DFT results

Task: estimate the r2SCAN result for the (110) surface of WGeSi in I4mm (11.5 Å film).
Answer: density of electronic states g(E) within roughly 0.2 eV on either side of the Fermi level 0.551 states/eV per atom

Q: What does r2SCAN give for Al12P9Sb2As in No. 8?
A: The density is 2.894 g cm⁻³, the mean nearest-neighbour distance is 2.393 Å, the a-axis length is 6.860 Å, the b-axis length is 11.88 Å, the c is 13.17 Å and the conventional-cell β is 100.0 °.

Task: estimate the RPBE result for the PdTeSe (010) surface in No. 12 (film thickness 4.0 Å) (remark: doubtful: it includes the strain energy of another functional's geometry).
Answer: E_surf 0.2 J/m^2

Q: What does PBE give for LiC6 in No. 65?
A: The density of electronic states g(E) within roughly 0.4 eV on either side of the Fermi level is 0.167 states/eV per atom.

Task: estimate the PET-MAD-S 1.6 (machine-learned potential) result for the AgLiS (100) surface in No. 63 (film thickness 9.0 Å).
Answer: E_surf 0.4 J/m^2

Task: estimate the PBEsol result for the (111) surface of VPt3 in Pm-3m (9.1 Å film).
Answer: E_vac − EF 5.4 eV

Q: What does PBE give for PbHfO3 in No. 99?
A: The mean atomic volume is 15 Å3/atom.
Experimentally, PbHfO3 (Pbam) has a volume of 13.97 Å³/atom (diffraction).

Q: What does HSE06@PBE give for the GaAl2P3 (100) surface in No. 119 (film thickness 5.8 Å)?
A: The valence band maximum below the vacuum level is 6.0 eV.

Q: What does PET-MAD-S 1.6 (machine-learned potential) give for TaNbP2 in No. 44?
A: The ΔEf is -1.1 eV per atom.

Q: What does PBE give for Hf4Sn2SiGeO16 in No. 47?
A: The polycrystalline longitudinal elastic wave velocity vl is 6.569 km s⁻¹, the vt (polycrystal) is 3.588 km s⁻¹ and the Debye temperature from elastic wave velocities is 524.5 K.

Q: What does PBEsol give for the Heusler MnAu2Al (110) surface (film thickness 6.7 Å)?
A: The magnetic moment is 1.0 μB per atom.

Q: What does PBE give for HfZr3Al12 in Amm2?
A: The mean atomic volume is 17 Å3/atom.

Task: estimate the PBE result for Sn2Si3C5 in P3m1.
Answer: a-axis length 3.298 Å and c 13.59 Å

Q: What does SevenNet-0+D3(BJ) (machine-learned potential) give for the ilmenite-type LiNbO3 (10-11) surface (film thickness 8.7 Å)?
A: The E_surf is 1.0 J/m^2.

Task: estimate the PBE+D3(BJ) result for a 2D sheet of AuInSe2 in No. 160 (2-layer-thick film).
Answer: calculated energy gap 0.0 eV

Q: What does PBE give for neutral interstitial Sb (Sb_i) in B3P2Sb in No. 156 (24-atom supercell)?
A: The maximum change in position of a host atom is 1.939 Å.